Formula  Space group  Case  experiment  Functional  Average volume per atom [Å³ per atom]
PdPbF6  R-3  -2% biaxial strain in the (0001) plane  -  PET-MAD-S 1.6+D3(BJ) (machine-learned potential)  15
Ca2MoCuN2  Pmmm  -  -  r²SCAN  16
BaMgGe  P4/nmm  -  volume 28.42 Å³/atom (diffraction)  SevenNet-l3i5 (machine-learned potential)  30
HfTh2O3I6  Cm  -  -  DFT-LDA  26